Benchmark for CePdIn2 (Cmcm)

Net moment. Calculations give 0.138 μB/atom with GGA-PBEsol, 0.328 μB/atom with r²SCAN and 0.189 μB/atom with optPBE-vdW. Experiment gives 0.4 μB (saturation moment per atom, powder, 4.2 K, Faraday balance).